Computed values

cubic perovskite BaZrO₃, in the unit cell of SrZrO₃
functional: PBE
polycrystalline Poisson's ratio ν (Hill average): 0.255
longitudinal sound speed in the polycrystalline material: 7.150 km/s
aggregate shear-wave velocity V_S: 4.102 km/s
Θ_D (elastic): 554.0 K
measured: unstrained BaZrO3 (Pm-3m): Poisson's ratio 0.237 (polycrystal, 96% dense, 298 K), Debye temperature 544 K (from elastic constants, ultrasonic pulse echo)

cubic PdTe₂ (No. 205)
functional: PBEsol
polycrystalline Poisson's ratio ν (Hill average): 0.354
longitudinal sound speed in the polycrystalline material: 3.920 km/s
aggregate shear-wave velocity V_S: 1.863 km/s
Θ_D (elastic): 217.3 K
measured: PdTe2 (CdI2-type 1T, P-3m1): Debye temperature 207 K (single crystal, calorimetric, specific heat)

β′-ZnAg
functional: PBEsol
polycrystalline Poisson's ratio ν (Hill average): 0.388

cubic ordered Mg₀.₅Zn₀.₅Al₂S₄ (No. 216)
functional: PBEsol
polycrystalline Poisson's ratio ν (Hill average): 0.303
longitudinal sound speed in the polycrystalline material: 6.930 km/s
aggregate shear-wave velocity V_S: 3.681 km/s
Θ_D (elastic): 465.4 K